DFT results

We ran r2SCAN+rVV10 on Ga4MgLi3O7N (space group Cm, no. 8) and found that its volume is 8.9 Å³/atom. We ran DFT-r2SCAN on the (121) surface of NbPtAl (space group Imma) and found that its work function is 4.44 eV. We ran r2SCAN+U on delafossite silver iron oxide (space group R-3m, no. 166) and found that its net moment is 0.00 μB/atom. We ran r2SCAN+D4 on GeSi4H2 (space group P-3m1, no. 164) and found that its density is 2.47 g/cm³ and its energy above competing phases is 42 meV/atom. We ran r2SCANh on TiFeSr2O6 (space group P4/mmm, no. 123) and found that its density is 5.40 g/cm³ and its energy above competing phases is 4 meV/atom. We ran DFT-r2SCAN on Ba11Ir4O24 (space group I41/a) and found that its density is 7.02 g/cm³, its energy above competing phases is -23 meV/atom and its cohesive energy is 5.23 eV/atom. We ran DFT-HSE06 on NbMg2N3 (space group C2/c, no. 15) and found that its calculated band gap is 2.38 eV. As measured, Mg (P63/mmc) has a volume of 23.79 Å³/atom (diffraction). When hcp elemental magnesium (space group P6_3/mmc, no. 194) is calculated with DFT-r2SCAN, the volume is 22.6 Å³/atom. When LiB24N24 (space group P2/m, no. 10) is calculated with r2SCAN+D4, the net moment is 0.00 μB/atom. When Al3DyC3 (space group P6_3/mmc, no. 194) is calculated with DFT-r2SCAN, the density is 5.32 g/cm³ and the energy above competing phases is -100 meV/atom. We ran DFT-r2SCAN on Sc16Ge11Te (space group P-4, no. 81) and found that its bulk modulus is 85 GPa. We ran RPBE on the (0001) ZnSc2SbI surface (space group R-3m, no. 166) (slab: large) and found that its adsorption energy of H2O by RPBE is -0.03 eV. We ran DFT-r2SCAN on Ir3CoW2 (space group P2_1/m, no. 11) and found that its volume is 14.1 Å³/atom. We ran r2SCAN+U (on a learned potential's structures, which DFT didn't relax again where its forces were small, with any size correction from that potential's own relaxations) on MnAl4Cr3O12 (space group P-1) (ion: Cu, by: interstitial, directions: 1) and found that its migration barrier for interstitial Cu along the easiest path is 2.51 eV. We ran DFT-r2SCAN on the (100) Pt3NiCs2Ge4 surface (space group P1, no. 1) (treated as non-magnetic) and found that its surface energy is 0.35 J/m2. We ran r2SCAN+rVV10 on CuAlBr4 (cuprous aluminum tetrabromide) (space group Pna2_1, no. 33) and found that its bulk modulus is 16 GPa. We ran r2SCAN+rVV10 on V5PtF24 (space group P-1, no. 2) (remark: the magnetic order is undecided) and found that its largest atomic moment is 0.74 μB, its magnetisation is 0.03 T and its lead of parallel spins over the best other order is -5 meV per magnetic atom. We ran r2SCAN+rVV10 on Cu2TeSe2 (space group C2, no. 5) and found that its net moment is 0.00 μB/atom. We ran a fit to the RPA's screening (on r2SCAN's bands) on wurtzite-derived WZn3N4 and found that its inverse range of the screening is 1.40 Å⁻¹. When Ag35Sr (space group P-6m2, no. 187) is calculated with DFT-r2SCAN, the energy of formation is 0.01 eV/atom. We ran DFT-r2SCAN on the (10-14) InCu5Gd surface (space group R-3m, no. 166) and found that its work function is 3.30 eV. When the (11-21) zeta′-GaAg2 surface is calculated with RPBE (remark: on the AgGa side of (11−21), nearest to Ag and Ga), the barrier to splitting gaseous CO2 in RPBE is 1.86 eV, the energy of CO2's fragments side by side in RPBE is 1.70 eV and the transition-state energy for splitting CO2 in RPBE is 1.86 eV. When W3K8S7 (space group R-3, no. 148) is calculated with DFT-r2SCAN, the calculated band gap is 0.44 eV. When BiSbTeS2 (space group Pnma) is calculated with r2SCAN+D4, the density is 6.25 g/cm³ and the energy above competing phases is 50 meV/atom.